TiTa5Re10N24 (C2/m); DFT-PBEsol; B0 254 GPa
Cs5InTa6F36 (P1); DFT-r2SCAN; magnetization M 0.00 μB/atom
NiCu4Ge (P-3m1); DFT-r2SCAN; ρ_calc 9.08 g/cm³; formation energy ΔEcp relative to the most competing phases 54 meV per atom; energy of cohesion 4.05 eV atom⁻¹; electronic DOS g(EF) 0.37 per eV per atom
Sr2ThSi4O12(310) slab (P4/nbm); DFT-PBEsol (remark: may be polar); surface energy 1.32 J/m^2
Al2GeC (P63/mmc), (10-10) surface; DFT-r2SCAN; work function Φ 3.81 eV
K3InS3 (C2/m); DFT-r2SCAN; shear modulus μ 10 GPa; Young's modulus 27 GPa
PtCu2Si3 (P63/mmc); DFT-r2SCAN; ρ_calc 8.07 g/cm³; formation energy ΔEcp relative to the most competing phases 340 meV per atom; energy of cohesion 4.50 eV atom⁻¹; electronic DOS g(EF) 0.16 per eV per atom
Sc6Rh8Hg3 (P4/mmm), compare: mixture; RPBE; V0 (RPBE) 18.19 Å^3/atom; RPBE enthalpy of formation ΔHf at 0 K -0.650 eV atom⁻¹
Ac2O3 (P-3m1); DFT-r2SCAN; B0 108 GPa
TaMoSi2N5 (P-6m2), compare: mixture; BEEF-vdW; energy of formation ΔEf at the BEEF-vdW level -0.850 eV atom⁻¹; σ(ΔEf) over the BEEF-vdW ensemble 0.162 eV atom⁻¹; uncertainty in the energy above the competing-phase mixture 5 meV per atom; ensemble probability of stability against decomposition into its competing phases 0.00 %
KNaP2 (P212121), (201) surface; DFT-r2SCAN (remark: perhaps lowered by a distortion); surface energy 0.31 J/m^2
Mn2AlB (P63/mmc); DFT-r2SCAN; site magnetic moment (max.) 2.66 Bohr magnetons; volume magnetization μ0M 0.00 T; magnitude of the spin polarisation P at the Fermi energy 0.00 %; E(lowest non-FM order) − E(FM) -7 meV per magnetic atom
CsCl-type RbBr; r2SCAN+rVV10; formation energy from the elements -1.99 eV atom⁻¹ [measured: RbBr (Fm-3m): formation enthalpy -394.59 kJ/mol (298 K)]
MgCd2ZnO4 (Imma); DFT-HSE06; computed minimum direct band gap 1.94 eV; ρ_calc 6.98 g/cm³; formation energy ΔEcp relative to the most competing phases 85 meV per atom
Ba2GeS4 (Pnma); DFT-r2SCAN; shear modulus μ 12 GPa; Young's modulus 31 GPa
PdSn2(201) slab (Cmce); DFT-r2SCAN; surface energy 0.64 J/m^2
Be4ON2 (R3m), La on Be's site; the study of a defect in HSE06 (with r2SCAN+rVV10's lattice and size correction); EC − ED for La (HSE06) 0.90 eV; acceptor transition level of the defect above the valence band maximum (HSE06) 4.89 eV; min(ET − EV, EC − ET) for the deepest defect level in HSE06 0.90 eV
Sc2AsS (P4/nmm); DFT-r2SCAN; formation energy from the elements -1.86 eV atom⁻¹
Pb3Ta2S4 (R-3m); vdW-DF3-opt2; formation energy from the elements -0.83 eV atom⁻¹
Zn2TiGeN4 (I-4); DD-RSH-CAM with spin-orbit coupling; computed band gap 4.37 eV
Hf2BN(10-12) slab (P-6m2); DFT-r2SCAN; surface energy 2.50 J/m^2
Zr2TiN (Immm); DFT-r2SCAN; ρ_calc 5.99 g/cm³; formation energy ΔEcp relative to the most competing phases 31 meV per atom; energy of cohesion 6.25 eV atom⁻¹; electronic DOS g(EF) 0.60 per eV per atom
Co3In6Te(110) slab (I4/mmm); DFT-r2SCAN (remark: perhaps lowered by a distortion); surface energy 0.74 J/m^2
Sc3InS6 (R3); DFT-HSE06; magnetization M 0.00 μB/atom
MgInF5 (C2/c); DFT-r2SCAN; cell volume per atom 13.1 Å^3/atom
YCo3GeB(20-21) slab (P6/mmm); DFT-r2SCAN; surface energy 2.14 J/m^2
Lu2NiSb2 (R3m); DFT-r2SCAN; ρ_calc 9.23 g/cm³; formation energy ΔEcp relative to the most competing phases 31 meV per atom; energy of cohesion 4.71 eV atom⁻¹; electronic DOS g(EF) 0.14 per eV per atom
3C-GeC; DFT-r2SCAN; formation energy from the elements 0.39 eV atom⁻¹
orthorhombic AgInS2; DFT-HSE06; computed minimum direct band gap 1.61 eV [measured: band gap 1.94 eV (powder, diffuse reflectance)]
KW6Te8 (R-3); DFT-r2SCAN; formation energy from the elements -0.17 eV atom⁻¹
FeCo47Si23B (P1); DFT-r2SCAN; cell volume per atom 10.4 Å^3/atom
Cs2Ba3Ag18 (R-3m); r2SCAN+rVV10; formation energy from the elements -0.08 eV atom⁻¹